Compound  Symmetry  Functional  Remark  Result  experimental value
GdH2  Fm-3m  PBE  -  density 7.11 g/cm³; energy above competing phases -20 meV/atom; cohesive energy 3.41 eV/atom; states at Fermi level 0.32 per eV per atom  density = 7.08 g/cm³
Mg2HgP2  R-3m  r2SCANh  -  computed least direct gap 2.39 eV; density 4.00 g/cm³; energy above competing phases 101 meV/atom  -
MnCo2As  Fm-3m  r2SCAN  -  largest atomic moment 3.43 μB; magnetisation 1.48 T; size of the spin polarisation at Fermi level 100 %; lead of parallel spins over the best other order 224 meV per magnetic atom  -
ScLiSi  No. 189  PBE  -  volume 17.0 Å³ per atom  -
Pb2Tl2Pd  No. 128  r2SCAN  -  density 11.49 g/cm³; energy above competing phases 58 meV/atom; cohesive energy 2.85 eV/atom; states at Fermi level 0.52 per eV per atom  -
ThRb2F6  No. 189  DD-r2SCANH with spin-orbit coupling  -  computed band gap 11.78 eV  -
YMg2Ag3  P-3m1  r2SCAN  -  bulk modulus 69 GPa  -
ThI3F  C2/m  r2SCAN+rVV10  -  volume 32.6 Å³ per atom  -
Ti2CoBa2O7  No. 113  r2SCAN+U  the magnetic order is undecided  net magnetic moment 0.00 μB per atom  -
PbZn2SnO6  R3  r2SCAN+rVV10  -  net magnetic moment 0.00 μB per atom  -
Bi3RbO4I2  No. 38  r2SCAN  -  density 7.15 g/cm³; energy above competing phases 37 meV/atom; cohesive energy 3.44 eV/atom  -
Be3Ca2O5  No. 113  r2SCAN  -  density 2.79 g/cm³; cohesive energy 5.87 eV/atom  Be3Ca2O5 (Fm-3m): density = 2.7 g/cm³ (single crystal, directly measured density)
InCo2Zr2  No. 127  r2SCAN  -  shear modulus 61 GPa; Young's modulus 157 GPa  -
NiTm2As2  No. 194  PBE  -  bulk modulus 98 GPa  -
Zr4SiP  No. 97  r2SCAN  -  net magnetic moment 0.00 μB per atom  -
ZnNa5SiP  No. 187  LAK  -  density 2.32 g/cm³; energy above competing phases 24 meV/atom  -
HfOCl2  No. 11  r2SCAN+rVV10  -  density 5.43 g/cm³; energy above competing phases 99 meV/atom; cohesive energy 5.74 eV/atom  -
perovskite TaCeN3  No. 62  PBE  -  bulk modulus 228 GPa  -
Zn7Ga11Sn7P25  P1  r2SCAN  -  volume 21.5 Å³ per atom  -
GaNaS2  No. 122  vdW-DF3-opt2  -  computed band gap 2.49 eV  -
AlRe2Ti  No. 225  r2SCAN  -  formation energy -0.21 eV per atom  -
ZrS4  Cmmm  HSE06  -  computed band gap 0.00 eV  -
MnNi6O8  No. 8  r2SCAN+U  -  volume 9.6 Å³ per atom  MnNi6O8 (Fm-3m): volume = 9.60 Å³/atom (diffraction)
Y2UTe6  Immm  PBE  -  largest atomic moment 2.57 μB; magnetisation 0.00 T; size of the spin polarisation at Fermi level 0.0 %; lead of parallel spins over the best other order -2 meV per magnetic atom  -